formula, space group, system, method, remark, result, expt.
rhombohedral Y6WO12, R-3, biaxially strained by -3% in the (11-20) plane, DFT (r2SCAN), -, "calculated direct gap Eg,dir 3.438 eV", -
trigonal NaLi2YAs2, P-3m1, -, hybrid DFT (HSE06), -, "calculated direct gap Eg,dir 1.977 eV; direction-averaged hole mass mh (harmonic mean) 0.264 mₑ", -
monoclinic CsLaTi2O6, C2/m, -, DD-RSH-CAM, -, "calculated direct gap Eg,dir 6.811 eV", -
Ba2ScSbO6, Fm-3m, -, HISS+SOC, -, "calculated direct gap Eg,dir 6.764 eV", "band gap 4.2 eV (powder, diffuse reflectance)"
Be3P2, P63/mmc, -, DFT-PBEsol, -, "calculated direct gap Eg,dir 1.789 eV", -
CdI2-type HfSe2, -, -0.5% uniaxial strain parallel to [11-20], DFT (LDA), -, "calculated direct gap Eg,dir 1.358 eV", "unstrained HfSe2 (1T, P-3m1): smallest direct gap 2.02 eV (reflectivity)"
orthorhombic Na2Se, Fdd2, -, RS-DDH, -, "calculated direct gap Eg,dir 3.277 eV", -
TeS2, C2, +2.25% shear strain between [001] and [010], rVV10, doubtful: it relaxed to a cell whose proportions differ from the given one's by over 8%, "calculated direct gap Eg,dir 1.181 eV", -
monoclinic NaInAs2O7, C2, -, hybrid DFT (HSE06), -, "calculated direct gap Eg,dir 4.660 eV", -
B2Al4AsSb5, P3m1, +2.25% shear strain between [0001] and [1-100], M06-HF, -, "calculated direct gap Eg,dir 4.756 eV", -
CaAgAsO4, Cmcm, -, r2SCANh, -, "calculated direct gap Eg,dir 3.662 eV", -
trigonal Ga2AlAs3, P3m1, biaxially strained by +1.2% in the (0001) plane, DFT (r2SCAN), -, "calculated direct gap Eg,dir 0.964 eV", -